GeBi2Se2Te2 (space group R3m, rhombohedral), two-dimensional structure, 1 layer thick by PET-OMat-S (machine-learned potential) (remark: doubtful: it includes the strain energy of another functional's geometry) => formation energy -0.2 eV per atom
spinel trinickel tetrasulfide by DFT-PBEsol => lattice constant a 9.307 Å; vs measured: a = 9.489 Å (powder, X-ray diffractometer)
Ge4SeS3 (space group R3m, rhombohedral) by DFT (LDA) (remark: doubtful: the gap is so narrow that the bands may be inverted) => hole mass (harmonic mean over directions) 0.217 m_e
CoF2 (space group P42/mnm), (001) surface, 4.8 Å film by MACE-MPA-0 (machine-learned potential) => surface energy 0.7 J/m²